| Formula | Symmetry | System | Method | Remark | Result | experimental value |
|---|---|---|---|---|---|---|
| Pt8SnGe | C2/m | - | MACE-MPA-0 (machine-learned potential) | - | bulk modulus B 189 GPa | - |
| Ge$_2$PbSn | P-4m2 | - | DFT (LDA) | without LO-TO splitting | highest phonon wavenumber at q = 0 (without LO–TO splitting) 217 1/cm | - |
| AgScY$_2$ | P4mm | on the lattice of Y2ScZn | DFT (r2SCAN) | - | (ρλ)_ab 10.87 10⁻¹⁶ Ω m²; c-axis resistivity–mean free path product 27.84 10⁻¹⁶ Ω m² | - |
| AgAsCl$_6$Cs | C2 | +1% uniaxial strain along [001] | hybrid DFT (HSE06) | - | mean atomic volume 35 A^3/atom | - |
| CuO$_3$Se | P-1 | at 2 GPa | r²SCAN+D3(BJ) | not the ground state | longest O–neighbour distance in the first coordination sphere 1.977 Å; dilatation ΔV/V -6.587 % | - |
| GeO$_2$ | I4$_1$/amd | - | MACE-MPA-0 (machine-learned potential) | - | mean atomic volume 11 A^3/atom | GeO2 (P42/mnm): volume 9.21 Å³/atom (diffraction) |
| GeMg$_2$PtSr | I4mm | - | DFT-PBEsol | - | elastic modulus C$_{33}$ 104.5 GPa; elastic modulus C$_{44}$ 26.24 GPa; ħω_p (directional average) 4.581 eV; Drude ħω_p (ab-plane component) 3.571 eV; Drude plasma frequency for light polarized along c 6.120 eV; ρ$_{0λ}$ averaged over transport directions 16.28 10⁻¹⁶ Ω m² | - |
| Pb$_2$Si$_3$Sn$_3$ | Amm2 | - | DFT-PBEsol | - | lowest Γ-point phonon frequency excluding acoustic modes (imaginary reported as negative) 16.67 1/cm | - |
| SiGe | Pmma | +1.5% biaxial strain in the (010) plane | Tersoff (force field) | - | mean atomic volume 22 A^3/atom | - |
| LaCuSeTe | R-3m | - | SevenNet-l3i5 (machine-learned potential) | - | elastic modulus C$_{44}$ 3.41 GPa; Voigt-Reuss-Hill Poisson ratio ν$_{VRH}$ 0.450; aggregate compressional wave velocity V$_P$ 3.037 km s⁻¹; polycrystalline shear wave velocity 0.919 km s⁻¹; Debye temperature from elastic wave velocities 103.2 K | - |
| CSi$_7$ | Amm2 | - | MACE-MPA-0 (machine-learned potential) | - | mean atomic volume 18 A^3/atom | - |
| AuBO2 | Fmmm | - | DFT (r2SCAN) | - | lowest Γ-point phonon frequency excluding acoustic modes (imaginary reported as negative) 82.28 1/cm | - |